HSE06+D3 run on TaW₅ReS₂₂ (P1) finished: calculated direct gap Eg^dir = 2.14 eV, calculated E_gap with SO coupling = 1.88 eV, D_calc = 5.53 g/cm³, E_hull (compound itself excluded from the hull) = 37 meV/atom
HSE run on Ge2Te3 (P-31m) finished: calculated direct gap Eg^dir = 0.90 eV
HSE run on CuBe₂AlSe₄ (I4̄) finished: calculated direct gap Eg^dir = 3.01 eV, calculated E_gap with SO coupling = 2.92 eV
HSE run on ZnSb2 (P41212) finished: calculated direct gap Eg^dir = 1.36 eV, D_calc = 5.43 g/cm³, E_hull (compound itself excluded from the hull) = 7 meV/atom
HSE run on CuGeO3 (Pmma) finished: calculated direct gap Eg^dir = 4.18 eV, D_calc = 4.64 g/cm³, E_hull (compound itself excluded from the hull) = -34 meV/atom [expt.: density 5.11 g/cm³; CuGeO3 (dehydrated dioptase type, R-3): band gap 3.47 eV (powder, 300 K, UV-VIS reflectance)]
HSE run on BaRuO₄ (P2₁/c) finished: calculated direct gap Eg^dir = 2.50 eV, calculated E_gap with SO coupling = 2.49 eV
HSE run on Li₂MgSiO₄ (I4̄) finished: calculated direct gap Eg^dir = 7.33 eV
r²SCAN+U run on Li₂PbNiO₄ (P2/c) finished: calculated direct gap Eg^dir = 1.72 eV